Within LDA, rhombohedral Br6CsTlZr (R3, #146) is found to have a V/N of 31 A^3/atom. Within PET-OMat-S+D3(BJ) (machine-learned potential), cubic Ag3NbS4 (P-43m, #215) is found to have a V/N of 26 A^3/atom. trigonal In3PSb2 (P3m1, #156) was studied in HISS+SOC, where its V/N equals 31 A^3/atom. monoclinic Br4InNaTl2 (P2/m, #10) was studied in GGA-PBEsol, where its V/N equals 33 A^3/atom. Within r²SCAN, MnZn3Se4 (P-43m) is found to have a V/N of 24 A^3/atom. Within r2SCAN+rVV10, monoclinic SSb2SeTe (P2/m, #10) is found to have a V/N of 28 A^3/atom. Zn4SnGe3N8 (P1) was studied in GGA-PBEsol, where its V/N equals 12 A^3/atom. Within BLYP, hexagonal CaPt4YZn2 (P-6m2, #187) is found to have a V/N of 20 A^3/atom. Within r²SCAN, tetragonal AgGaTe2 (P-4m2, #115) is found to have a V/N of 31 A^3/atom. Experimentally, AgGaTe2 (I-42d) has a volume of 29.51 Å³/atom (diffraction). Within OFR2, rhombohedral AgCs3K2Sb2 (R-3m, #166) (biaxially strained by -3% in the (0001) plane) is found to have a V/N of 38 A^3/atom. Within BEEF-vdW, monoclinic CoV5 (P2/m, #10) is found to have a V/N of 13 A^3/atom. Within rMS-RPBEl, RbAg3Te2 (P-3m1) (+1.6% biaxial strain in the (0001) plane) is found to have a V/N of 41 A^3/atom. Experiment gives unstrained RbAg3Te2 (C2/m) a volume of 28.47 Å³/atom (diffraction). monoclinic GaLiSTe (Cc, #9) was studied in r²SCAN, where its V/N equals 25 A^3/atom. monoclinic LiMg3O4Tl (Cm, #8) was studied in LDA, where its V/N equals 12 A^3/atom. Within PET-MAD-S 1.6 (machine-learned potential), tetragonal CaCdGe (P4/nmm, #129) is found to have a V/N of 24 A^3/atom. tetragonal Ag2GaInS4 (I-4, #82) was studied in GGA-PBEsol, where its V/N equals 22 A^3/atom. Within SevenNet-0 (machine-learned potential), Nb5Mo (Cmmm) is found to have a V/N of 18 A^3/atom. monoclinic AgLa2OP2 (C2/m, #12) was studied in MACE-MPA-0 (machine-learned potential), where its V/N equals 21 A^3/atom. scheelite-type LuO4V (I41/a, #88) was studied in GGA-PBEsol, where its V/N equals 11 A^3/atom. As measured, LuO4V (I41/amd) has a volume of 12.80 Å³/atom (298 K, diffraction). Within GFN1-xTB (tight binding), tetragonal Ge9Sn (I-4m2, #119) is found to have a V/N of 25 A^3/atom. Within HSE, rhombohedral Ge3S2Se3Sn2 (R3m, #160) (under uniaxial strain of -2.25% in the [0001] direction) is found to have a V/N of 24 A^3/atom. Within PET-OMAD-S (machine-learned potential), monoclinic Al2BGaN4 (Pm, #6) is found to have a V/N of 9 A^3/atom. Within r²SCAN, trigonal PdRh2 (P-3m1, #164) is found to have a V/N of 14 A^3/atom. tetragonal Hf2Ni3Ru3Zr4 (I4/mmm, #139) was studied in HSE, where its V/N equals 17 A^3/atom.